With r2SCAN+DMFT at 600 K with a fixed double counting, we obtain for ErCo2B2 [I4/mmm] (double counting: fixed, bands: r2scan, kelvin: 600, wavelength: 5000) (remark: 4f levels left out) an energy gap of the paramagnetic phase in the DMFT optical-response calculation of 0.0 eV, a R(5000 nm) from DMFT of 94 %, an optical absorption coefficient α at λ = 5000 nm (DMFT) of 40.2 per μm, a ∫σ_DMFT(ω)dω/∫σ_band(ω)dω for ħω below 0.5 eV of 93 %, a DMFT solar absorptance of a flat surface of 45 % and a daylight transmittance of a 10 nm film of the metal from dynamical mean-field theory of 31 %. Calculations on monoclinic dititanium trioxide (Ti₂O₃) [C2/c, monoclinic] (u: 10.0, double counting: following, bands: r2scan, kelvin: 600, wavelength: 633) with r2SCAN+DMFT at 600 K with U = 10 eV and no U on the anions (remark: as a metal, which may be false) yield an energy gap of the paramagnetic phase in the DMFT optical-response calculation of 0.0 eV, a R(633 nm) from DMFT of 10 %, an optical absorption coefficient α at λ = 633 nm (DMFT) of 13.6 per μm, a ∫σ_DMFT(ω)dω/∫σ_band(ω)dω for ħω below 0.5 eV of 100 %, a solar absorptivity of the planar metal surface from dynamical mean-field theory of 62 % and a daylight transmittance of a 10 nm film of the metal from dynamical mean-field theory of 83 %. Measurements on Ti2O3 (corundum, R-3c) find a band gap of 0.1 eV (approximate, low-temperature insulating phase). Calculations on cubic MgNi₂O₄ [Fd3̄m, cubic] (double counting: following, bands: r2scan, kelvin: 600, wavelength: 5000) with r2SCAN+DMFT at 600 K with no U on the anions yield an energy gap of the paramagnetic phase in the DMFT optical-response calculation of 0.0 eV, a R(5000 nm) from DMFT of 80 %, an optical absorption coefficient α at λ = 5000 nm (DMFT) of 19.9 per μm, a ∫σ_DMFT(ω)dω/∫σ_band(ω)dω for ħω below 0.5 eV of 50 %, a DMFT solar absorptance of a flat surface of 71 % and a daylight transmittance of a 10 nm film of the metal from dynamical mean-field theory of 54 %. With r2SCAN+DMFT at 600 K with a fixed double counting, we obtain for cubic CaFeH₃ [Pm3̄m, cubic] (double counting: fixed, bands: r2scan, kelvin: 600, wavelength: 5000) an energy gap of the paramagnetic phase in the DMFT optical-response calculation of 0.0 eV, a R(5000 nm) from DMFT of 81 %, an optical absorption coefficient α at λ = 5000 nm (DMFT) of 21.6 per μm, a ∫σ_DMFT(ω)dω/∫σ_band(ω)dω for ħω below 0.5 eV of 49 %, a DMFT solar absorptance of a flat surface of 71 % and a daylight transmittance of a 10 nm film of the metal from dynamical mean-field theory of 82 %. Calculations on W2MnB2 [P4/mbm] (double counting: fixed, kelvin: 600, wavelength: 633) with r2SCAN+DMFT at 600 K with a fixed double counting yield an energy gap of the paramagnetic phase in the DMFT optical-response calculation of 0.0 eV and a R(633 nm) from DMFT of 57 %. With r2SCAN+DMFT at 600 K with no U on the anions and a fixed double counting, we obtain for Cu2ZnMn5Te8 [P-4m2] (double counting: fixed, bands: r2scan, kelvin: 600, wavelength: 5000) an energy gap of the paramagnetic phase in the DMFT optical-response calculation of 0.0 eV, a R(5000 nm) from DMFT of 73 %, an optical absorption coefficient α at λ = 5000 nm (DMFT) of 15.1 per μm, a ∫σ_DMFT(ω)dω/∫σ_band(ω)dω for ħω below 0.5 eV of 63 %, a DMFT solar absorptance of a flat surface of 67 % and a daylight transmittance of a 10 nm film of the metal from dynamical mean-field theory of 52 %. With r2SCAN+DMFT at 600 K with no U on the anions, we obtain for rhombohedral Mg₃Ti₄N₇ [R3, rhombohedral] (double counting: following, bands: r2scan, kelvin: 600, wavelength: 5000) an energy gap of the paramagnetic phase in the DMFT optical-response calculation of 0.0 eV, a R(5000 nm) from DMFT of 89 %, an optical absorption coefficient α at λ = 5000 nm (DMFT) of 26.8 per μm, a ∫σ_DMFT(ω)dω/∫σ_band(ω)dω for ħω below 0.5 eV of 92 %, a DMFT solar absorptance of a flat surface of 70 % and a daylight transmittance of a 10 nm film of the metal from dynamical mean-field theory of 62 %. With r2SCAN+DMFT at 600 K with a fixed double counting, we obtain for SrLa3Mn4Sn4 [P4mm] (double counting: fixed, bands: r2scan, kelvin: 600, wavelength: 5000) an energy gap of the paramagnetic phase in the DMFT optical-response calculation of 0.0 eV, a R(5000 nm) from DMFT of 73 %, an optical absorption coefficient α at λ = 5000 nm (DMFT) of 16.0 per μm, a ∫σ_DMFT(ω)dω/∫σ_band(ω)dω for ħω below 0.5 eV of 53 %, a DMFT solar absorptance of a flat surface of 53 % and a daylight transmittance of a 10 nm film of the metal from dynamical mean-field theory of 32 %. Calculations on Sr3LaTi4N8 [Cmm2] (double counting: following, bands: r2scan, kelvin: 600, wavelength: 5000) with r2SCAN+DMFT at 600 K with no U on the anions yield an energy gap of the paramagnetic phase in the DMFT optical-response calculation of 0.0 eV, a R(5000 nm) from DMFT of 87 %, an optical absorption coefficient α at λ = 5000 nm (DMFT) of 22.6 per μm, a ∫σ_DMFT(ω)dω/∫σ_band(ω)dω for ħω below 0.5 eV of 100 %, a DMFT solar absorptance of a flat surface of 75 % and a daylight transmittance of a 10 nm film of the metal from dynamical mean-field theory of 73 %. Calculations on rhombohedral Mg₄Ni₆Ge₂AsO₁₆ [R3m, rhombohedral] (double counting: following, bands: r2scan, kelvin: 600, wavelength: 5000) with r2SCAN+DMFT at 600 K with no U on the anions yield an energy gap of the paramagnetic phase in the DMFT optical-response calculation of 0.0 eV, a R(5000 nm) from DMFT of 89 %, an optical absorption coefficient α at λ = 5000 nm (DMFT) of 19.0 per μm, a ∫σ_DMFT(ω)dω/∫σ_band(ω)dω for ħω below 0.5 eV of 59 %, a solar absorptivity of the planar metal surface from dynamical mean-field theory of 85 % and a daylight transmittance of a 10 nm film of the metal from dynamical mean-field theory of 95 %. Calculations on MnCuAs [Pnma] (double counting: fixed, bands: r2scan, kelvin: 600, wavelength: 5000) with r2SCAN+DMFT at 600 K with no U on the anions and a fixed double counting (remark: as a metal, which may be false) yield an energy gap of the paramagnetic phase in the DMFT optical-response calculation of 0.0 eV, a R(5000 nm) from DMFT of 73 %, an optical absorption coefficient α at λ = 5000 nm (DMFT) of 15.5 per μm, a ∫σ_DMFT(ω)dω/∫σ_band(ω)dω for ħω below 0.5 eV of 83 %, a DMFT solar absorptance of a flat surface of 47 % and a daylight transmittance of a 10 nm film of the metal from dynamical mean-field theory of 33 %. Calculations on vanadium(IV) oxide(B) [C2/m, monoclinic] (double counting: following, bands: r2scan, kelvin: 600, wavelength: 633) with r2SCAN+DMFT at 600 K with no U on the anions yield an energy gap of the paramagnetic phase in the DMFT optical-response calculation of 0.0 eV, a R(633 nm) from DMFT of 15 %, an optical absorption coefficient α at λ = 633 nm (DMFT) of 15.4 per μm, a ∫σ_DMFT(ω)dω/∫σ_band(ω)dω for ħω below 0.5 eV of 40 %, a solar absorptivity of the planar metal surface from dynamical mean-field theory of 76 % and a daylight transmittance at a film thickness of 10 nm from dynamical mean-field theory of 79 %. Experimentally, VO2 (C2/m) has a band gap of 0.6 eV (give or take 0.1, in a phase that strain holds, at an unstated temperature, by infrared spectroscopy and ellipsometry, on a twinned crystal). Calculations on cubic MnAuSn [F4̄3m, cubic] (double counting: following, bands: r2scan, kelvin: 600, wavelength: 5000) with r2SCAN+DMFT at 600 K yield an energy gap of the paramagnetic phase in the DMFT optical-response calculation of 0.0 eV, a R(5000 nm) from DMFT of 91 %, an optical absorption coefficient α at λ = 5000 nm (DMFT) of 45.6 per μm, a ∫σ_DMFT(ω)dω/∫σ_band(ω)dω for ħω below 0.5 eV of 231 %, a solar absorptivity of the planar metal surface from dynamical mean-field theory of 43 % and a daylight transmittance of a 10 nm film of the metal from dynamical mean-field theory of 40 %. With r2SCAN+DMFT at 600 K with no U on the anions, we obtain for orthorhombic Mg₂MoN₃ [Cmcm, orthorhombic] (double counting: following, bands: r2scan, kelvin: 600, wavelength: 633) an energy gap of the paramagnetic phase in the DMFT optical-response calculation of 0.0 eV, a R(633 nm) from DMFT of 21 %, an optical absorption coefficient α at λ = 633 nm (DMFT) of 6.9 per μm, a ∫σ_DMFT(ω)dω/∫σ_band(ω)dω for ħω below 0.5 eV of 95 %, a solar absorptivity of the planar metal surface from dynamical mean-field theory of 71 % and a daylight transmittance at a film thickness of 10 nm from dynamical mean-field theory of 70 %. Calculations on orthorhombic Cr₂Al₄SiB₂ [Cmmm, orthorhombic] (double counting: fixed, kelvin: 600, wavelength: 633) with r2SCAN+DMFT at 600 K with a fixed double counting yield an energy gap of the paramagnetic phase in the DMFT optical-response calculation of 0.0 eV, a R(633 nm) from DMFT of 73 %, an optical absorption coefficient α at λ = 633 nm (DMFT) of 103.6 per μm, a ∫σ_DMFT(ω)dω/∫σ_band(ω)dω for ħω below 0.5 eV of 99 %, a solar absorptivity of the planar metal surface from dynamical mean-field theory of 25 % and a daylight transmittance of a 10 nm film of the metal from dynamical mean-field theory of 12 %. With r2SCAN+DMFT at 600 K with U = 9.4 eV and no U on the anions, we obtain for cubic Ni₂InO₄ [Fd3̄m, cubic] (u: 9.4, double counting: following, bands: r2scan, kelvin: 600, wavelength: 5000) an energy gap of the paramagnetic phase in the DMFT optical-response calculation of 0.0 eV, a R(5000 nm) from DMFT of 80 %, an optical absorption coefficient α at λ = 5000 nm (DMFT) of 18.9 per μm, a ∫σ_DMFT(ω)dω/∫σ_band(ω)dω for ħω below 0.5 eV of 38 %, a solar absorptivity of the planar metal surface from dynamical mean-field theory of 75 % and a daylight transmittance of a 10 nm film of the metal from dynamical mean-field theory of 69 %. With PBEsol+DMFT at 600 K with no U on the anions, we obtain for orthorhombic LiFePtO₄ [Imma, orthorhombic] (double counting: following, bands: pbesol, kelvin: 600, wavelength: 633) an energy gap of the paramagnetic phase in the DMFT optical-response calculation of 0.9 eV, a R(633 nm) from DMFT of 18 %, an optical absorption coefficient α at λ = 633 nm (DMFT) of 1.6 per μm, a photon energy at α = 5 × 10⁴ cm⁻¹ for an insulator in DMFT of 2.6 eV and a fraction of incident solar energy absorbed by the 200 nm insulating layer in DMFT of 26 %. Calculations on cubic TaMn [Pm3̄m, cubic] (double counting: fixed, bands: r2scan, kelvin: 600, wavelength: 5000) with r2SCAN+DMFT at 600 K with a fixed double counting yield an energy gap of the paramagnetic phase in the DMFT optical-response calculation of 0.0 eV, a R(5000 nm) from DMFT of 95 %, an optical absorption coefficient α at λ = 5000 nm (DMFT) of 42.9 per μm, a ∫σ_DMFT(ω)dω/∫σ_band(ω)dω for ħω below 0.5 eV of 95 %, a DMFT solar absorptance of a flat surface of 42 % and a daylight transmittance of a 10 nm film of the metal from dynamical mean-field theory of 10 %. With r2SCAN+DMFT at 600 K with no U on the anions, we obtain for orthorhombic SmTiN₂ [Pmmn, orthorhombic] (double counting: following, bands: r2scan, kelvin: 600, wavelength: 5000) (remark: 4f levels left out) an energy gap of the paramagnetic phase in the DMFT optical-response calculation of 0.0 eV, a R(5000 nm) from DMFT of 92 %, an optical absorption coefficient α at λ = 5000 nm (DMFT) of 34.7 per μm, a ∫σ_DMFT(ω)dω/∫σ_band(ω)dω for ħω below 0.5 eV of 99 %, a DMFT solar absorptance of a flat surface of 58 % and a daylight transmittance of a 10 nm film of the metal from dynamical mean-field theory of 52 %. Calculations on rhombohedral Y₂MnCo₃ [R3̄m, rhombohedral] (double counting: fixed, bands: r2scan, kelvin: 600, wavelength: 5000) with r2SCAN+DMFT at 600 K with a fixed double counting yield an energy gap of the paramagnetic phase in the DMFT optical-response calculation of 0.0 eV, a R(5000 nm) from DMFT of 83 %, an optical absorption coefficient α at λ = 5000 nm (DMFT) of 27.1 per μm, a ∫σ_DMFT(ω)dω/∫σ_band(ω)dω for ħω below 0.5 eV of 98 %, a DMFT solar absorptance of a flat surface of 36 % and a daylight transmittance of a 10 nm film of the metal from dynamical mean-field theory of 21 %. Calculations on hexagonal Fe₃AlTe₂ [P6₃/mmc, hexagonal] (double counting: fixed, bands: r2scan, kelvin: 600, wavelength: 5000) with r2SCAN+DMFT at 600 K with no U on the anions and a fixed double counting yield an energy gap of the paramagnetic phase in the DMFT optical-response calculation of 0.0 eV, a R(5000 nm) from DMFT of 74 %, an optical absorption coefficient α at λ = 5000 nm (DMFT) of 18.2 per μm, a ∫σ_DMFT(ω)dω/∫σ_band(ω)dω for ħω below 0.5 eV of 71 %, a DMFT solar absorptance of a flat surface of 55 % and a daylight transmittance of a 10 nm film of the metal from dynamical mean-field theory of 40 %. Calculations on orthorhombic CuC₅O₂N₂H₃Br [Pmc2₁, orthorhombic] (double counting: fixed, kelvin: 600, wavelength: 633) with r2SCAN+DMFT at 600 K with no U on the anions and a fixed double counting yield an energy gap of the paramagnetic phase in the DMFT optical-response calculation of 0.0 eV, a R(633 nm) from DMFT of 8 %, an optical absorption coefficient α at λ = 633 nm (DMFT) of 5.4 per μm, a ∫σ_DMFT(ω)dω/∫σ_band(ω)dω for ħω below 0.5 eV of 78 %, a solar absorptivity of the planar metal surface from dynamical mean-field theory of 85 % and a daylight transmittance of a 10 nm film of the metal from dynamical mean-field theory of 89 %. Calculations on tetragonal CsCo₂As₂ [I4/mmm, tetragonal] (double counting: fixed, bands: pbesol, kelvin: 600, wavelength: 5000) with PBEsol+DMFT at 600 K with no U on the anions and a fixed double counting yield an energy gap of the paramagnetic phase in the DMFT optical-response calculation of 0.0 eV, a R(5000 nm) from DMFT of 82 %, an optical absorption coefficient α at λ = 5000 nm (DMFT) of 25.6 per μm, a ∫σ_DMFT(ω)dω/∫σ_band(ω)dω for ħω below 0.5 eV of 94 %, a solar absorptivity of the planar metal surface from dynamical mean-field theory of 57 % and a daylight transmittance of a 10 nm film of the metal from dynamical mean-field theory of 51 %.